CaCdH₂O₂F₂ (Pm, #6)
functional: r2SCAN+D3(BJ)
average electron effective mass: 0.49 m_0

BaCdCO₃F₂ (P6₃/m, #176), on the lattice of BaZnCO3F2
functional: PBEsol
static k value: 13.1

KLaPo₂ (P6₃/mmc, #194)
functional: r2SCAN
directional harmonic mean hole mass ⟨1/mh*⟩⁻¹: 0.520 m_0
polycrystalline shear modulus in the Voigt-Reuss-Hill approximation: 13.56 GPa
VRH Young's modulus: 34.19 GPa
second-order elastic constant C11: 44.25 GPa
second-order elastic constant C12: 15.90 GPa

YVS₄ (P1̄, #2)
functional: LDA
formation enthalpy: -1.40 eV/atom

KClF₂ (C2/m, #12)
functional: PBEsol
a-axis lattice constant: 7.539 Å
lattice parameter b: 4.305 Å
c lattice constant: 5.628 Å
crystal density: 2.108 g/cc
average distance from each atom to its closest neighbor: 2.066 Å
average distance from Cl to its 2 nearest neighbors: 1.866 Å

Ga₅BP₆ (Pmm2, #25), on the lattice of Ga5BAs6
functional: HSE06
calculated smallest valence-to-conduction band gap at the same k-point: 1.859 eV

lithium indium sulfide (P4̄m2, #115)
functional: PET-MAD-S 1.6+D3(BJ) (machine-learned potential)
formation enthalpy: -1.21 eV/atom

In₄Au₄BiSb₃ (P4̄3m, #215)
functional: HSE06
calculated Eg: 0.00 eV

InGaBSb₃ (Imm2, #44)
functional: r2SCAN
formation enthalpy: 0.14 eV/atom

rhombohedral lanthanum aluminum oxide (R3̄c, #167), +2.4% uniaxial strain along [1-100], other dimensions held
functional: r2SCAN+SOC
calculated Eg: 4.21 eV
measured: unstrained LaAlO3 (R-3c): band gap = 5.6 eV (single crystal, optical measurement)

Nb₂CrZn (P4/mmm, #123)
functional: PET-OMat-S (machine-learned potential)
incompressibility: 158 GPa

Ti₄Pt₄PbSi₃ (I4̄2m, #121)
functional: PBEsol
remark: doubtful
mean high-frequency relative permittivity: 19.32
average lattice thermal conductivity at 300 K: 14.54 W/(m K)
300 K lattice thermal conductivity (LTC) transverse to the c axis: 14.98 W/(m K)
κL along the c axis at 300 K: 13.66 W/(m K)
κl,avg (300 K, no isotope scattering): 14.76 W/(m K)
orientationally averaged refractive index in the long-wavelength limit: 4.396

LaCuO₃ (R3̄c, #167), -1.5% biaxial strain in the (10-10) plane
functional: AM05+U
DOS near EF (about ±0.2 eV): 0.293 states/eV per atom

HfZr₃Ta₄N₄ (I4mm, #107)
functional: optB86b-vdW
DOS near EF (about ±0.4 eV): 0.450 states/eV per atom

Mg₂Pb₄TeSSe₄ (C2/m, #12)
functional: r2SCAN+rVV10
directional harmonic mean hole mass ⟨1/mh*⟩⁻¹: 0.216 m_0

Hf2TiS4Se2 (Cm)
functional: HSE06+D3(BJ)
cell volume per atom: 21.0 A^3/atom

V2O2IBr3 (P1)
functional: r2SCAN
net magnetization: 0.25 μB per atom

K₂Na₃H₅ (C2/m, #12)
functional: r2SCAN
cell volume per atom: 17.3 A^3/atom

HgBeZn2S2Se2 (P2), +1.5% shear strain between [001] and [010]
functional: GW (G0W0 from HSE06)
calculated Eg: 2.44 eV

Ru₅NiAl₆ (P4/mmm, #123)
functional: PBEsol
DOS near EF (about ±0.4 eV): 0.665 states/eV per atom
polycrystalline shear modulus in the Voigt-Reuss-Hill approximation: 111.3 GPa
VRH Young's modulus: 283.7 GPa
second-order elastic constant C11: 324.7 GPa
second-order elastic constant C12: 151.9 GPa
second-order elastic constant C13: 149.6 GPa

Ca₂Ag₂SeTeF₂ (P4mm, #99)
functional: HISS
cell volume per atom: 19.7 A^3/atom

In₃GaTe₂SeS (Cm, #8)
functional: optB88-vdW
calculated smallest valence-to-conduction band gap at the same k-point: 0.437 eV

TaCu₂Al (Fm3̄m, #225)
functional: LDA
formation enthalpy: -0.03 eV/atom

BaSrSi₄ (Immm, #71)
functional: PBEsol
lowest ω_opt(Γ) (< 0 if imaginary): 52.32 1/cm